At the r2SCAN+D3(BJ)-ATM level, an iridium dopant on a zinc site in LiNbO3-type zinc metatitanate (substituted fraction x = 1/8) shows a substitution energy of 4.1 eV. At the DFT-PBEsol level, a neutral vacant yttrium site in CsRbY2Se4 in P-6m2, no. 187 (calculated in a cell of 32 atoms) (remark: doubtful) shows a net spin moment of the cell of 1.061 μB. According to MACE-MPA-0 (machine-learned potential), LaZnAl in C2/m, no. 12 has a bulk modulus of 54 GPa. At the vdW-DF level, La6Te3SeS2 in C2/m, no. 12 shows a density of states within about 0.4 eV of the Fermi level of 0.564 states/eV per atom. According to DFT (LDA), a gold dopant on a nickel site (6-fold site) in PuNi5 in P6/mmm, no. 191 (substituted fraction x = 1/30) has a substitution energy of 0.5 eV. Measurements on GdAgGe (P-62m) find a volume of 20.92 Å³/atom (diffraction). According to DFT-PBEsol, GdAgGe in P-62m, no. 189 has a volume of 20 Å³/atom. According to DFT-r2SCAN, a neutral Ge vacancy (4-fold site) in La2Pd4InGe3 in P-4m2 (30-atom cell, from the pure elements) has a formation energy of 1.8 eV. At the PBEsol+DMFT level, the (10-11) surface of NiCu in R-3m, no. 166 (4.3 Å thin film) shows a theoretical band gap of 0.0 eV.